Q: What does G0W0 and the Wannier-Mott model, for the lowest exciton, which may be dark or indirect give for NaAsSe2 (Pbca) (on the r2SCAN+rVV10 structure) (remark: with the binding by the Wannier–Mott model)?
A: The computed optical gap is 1.90 eV.
Measurements on NaAsSe2 (Pc) find an optical gap of 1.87 eV (roughly, from a Tauc plot that assumes a direct gap, at room temperature, by diffuse reflectance, on a powder).

Task: estimate the PBE result for InI (Cmcm).
Answer: volume per atom 39.2 Å³ per atom
As measured, it has a volume of 37.20 Å³/atom (diffraction).